Computed values

Au2Bi [Fd-3m]
functional: revTPSS
volume per atom: 21.0 Å³ per atom
experimental value: volume = 20.87 Å³/atom (diffraction)

AgBiO2 [Pmc2_1], biaxially strained by -1% in the (001) plane
functional: HSE06@PBE
calculated VBM–CBM gap: 1.56 eV

AgO [P4_2/mmc], +1.5% biaxial strain parallel to (001), zero out-of-plane strain
functional: DFT-LDA
remark: without LO-TO splitting
top zone-centre optical mode: 484 1/cm

ZrCu2Au [Fm-3m]
functional: GGA-PBEsol
calculated VBM–CBM gap: 0.00 eV

TaAs [F-43m]
functional: WC
volume per atom: 23.6 Å³ per atom

δ-MoN [P63mc], -1.2% biaxial strain in the (0001) plane
functional: GGA-PBE
DOS within ~0.4 eV of EF: 0.421 states/eV per atom
energy relative to the unstrained structure: 5.948 meV/atom
average in-plane stress (tensile positive): -7.508 GPa

InAl2P3 [I-4m2]
functional: LAK
remark: doubtful: it includes the strain energy of another functional's geometry
ΔHf: -0.64 eV/atom

Mg2SSe5Zn4 [P3m1]
functional: mBJ
electron effective mass m*: 0.24 m_0

B1 ClLi
functional: PBE0@PBE
calculated lowest direct band-gap energy E_dir: 8.560 eV
experimental value: band gap = 9.5 eV (approximate, exciton absorption not clearly separated, optical absorption)

Ga6NP5 [C222]
functional: PW91
electron effective mass m*: 0.10 m_0

ordered InGa0.5Al0.5O3 [R3], under uniaxial strain of +1% in the [0001] direction
functional: MACE-MPA-0+D3(BJ) (machine-learned potential)
volume per atom: 10.8 Å³ per atom

Hf2N2Ti [R3m]
functional: SevenNet-0 (machine-learned potential)
volume per atom: 13.3 Å³ per atom

PdPtS2 [P-3m1]
functional: GGA-PBE
DOS within ~0.2 eV of EF: 0.397 states/eV per atom

BrCl2CsPb [P4/mmm]
functional: GGA-PBE
remark: without LO-TO splitting
top zone-centre optical mode: 106 1/cm

Pt2Ni2GeSi3 [P4mm], +1% biaxial strain in the (001) plane
functional: GGA-PBE
DOS within ~0.2 eV of EF: 0.277 states/eV per atom
energy relative to the unstrained structure: 2.041 meV/atom
average in-plane stress (tensile positive): 2.363 GPa

Cs2YAgCl6 [Fm-3m], +1% biaxial strain in the (001) plane
functional: GGA-PBEsol
electron effective mass m*: 0.37 m_0

Bi5SbSe6 [P3m1], [1-100], [0001] shear strain component = +6.75%
functional: HSE
calculated lowest direct band-gap energy E_dir: 0.197 eV

ordered Mn3Al0.5Ga0.5C [Fm-3m], uniaxial strain ∥ [111]: +1.6%, transverse dimensions constant
functional: GGA-PBE
net magnetic moment μ: 0.80 μB per atom

Mg2FeClBr5 [P3m1]
functional: DFT-LDA
DOS within ~0.2 eV of EF: 0.433 states/eV per atom
DOS spin polarization near EF: -100 %
largest local magnetic moment (spin contribution): 3.484 Bohr magnetons

CdSnTe2 [C2/m], using the SnGeTe2 cell parameters
functional: MACE-MPA-0 (machine-learned potential)
remark: without LO-TO splitting
top zone-centre optical mode: 115 1/cm

ordered GaSe0.5S0.5 [R3m]
functional: r²SCAN
remark: doubtful: it includes the strain energy of another functional's geometry
ΔHf: -0.72 eV/atom

CdHg3Te4 [P-43m]
functional: GGA-PBEsol
calculated VBM–CBM gap: 0.00 eV

CoNi2RuSi8 [Cm], [100], [010] shear strain component = +3.6%
functional: GGA-PBE
DOS within ~0.4 eV of EF: 0.291 states/eV per atom
energy relative to the unstrained structure: 2.357 meV/atom
shear stress σs: 1.550 GPa

ordered W0.5Mo0.5S2, free-standing 2D crystal, uniaxial strain of -1% in the sheet plane, transverse to the shortest primitive vector
functional: HSE06@PBE
calculated lowest direct band-gap energy E_dir: 2.299 eV